| compound | symmetry | system | lab value | functional | remark | result |
|---|---|---|---|---|---|---|
| tetragonal MnCo | #123 | using the IrMn cell parameters | - | r²SCAN | - | density of states N(E) averaged over approximately E<sub>F</sub> ± 0.4 eV 0.759 states/eV per atom; electron spin polarization in an energy window around E<sub>F</sub> -28.73 %; max. atomic spin moment m<sub>s</sub> 4.039 μ_B |
| orthorhombic SnPtCo<sub>2</sub>Ge | #38 | 6 GPa | - | r²SCAN | - | density of states N(E) averaged over approximately E<sub>F</sub> ± 0.4 eV 0.677 states/eV per atom; max. atomic spin moment m<sub>s</sub> 1.544 μ_B |
| tetragonal W<sub>7</sub>BaO<sub>9</sub> | #123 | - | - | PBEsol | - | density of states N(E) averaged over approximately E<sub>F</sub> ± 0.4 eV 0.548 states/eV per atom |
| rhombohedral Fe<sub>6</sub>C<sub>3</sub>N<sub>2</sub> | #166 | 6 GPa | - | MGGAC | - | density of states N(E) averaged over approximately E<sub>F</sub> ± 0.4 eV 0.738 states/eV per atom |
| monoclinic GaZnCu<sub>2</sub>Te<sub>4</sub> | #5 | - | - | LDA | - | density of states N(E) averaged over approximately E<sub>F</sub> ± 0.4 eV 0.438 states/eV per atom |
| tetragonal MnPt | #123 | - | ordered moment = 4.3 μB (powder, for Mn, 295 K, neutron diffraction) | HSE06 | doubtful: the run may have ended in a false, metastable or unconverged electronic or spin state | density of states N(E) averaged over approximately E<sub>F</sub> ± 0.4 eV 0.245 states/eV per atom; max. atomic spin moment m<sub>s</sub> 4.410 μ_B |
| orthorhombic Pt<sub>8</sub>Nb<sub>3</sub>Ta | #71 | - | - | LAK | - | density of states N(E) averaged over approximately E<sub>F</sub> ± 0.4 eV 0.385 states/eV per atom |
| Cu4Ag2Al9 | C2/m | +1.5% uniaxial strain along [010] | - | AM05 | - | density of states N(E) averaged over approximately E<sub>F</sub> ± 0.4 eV 0.320 states/eV per atom |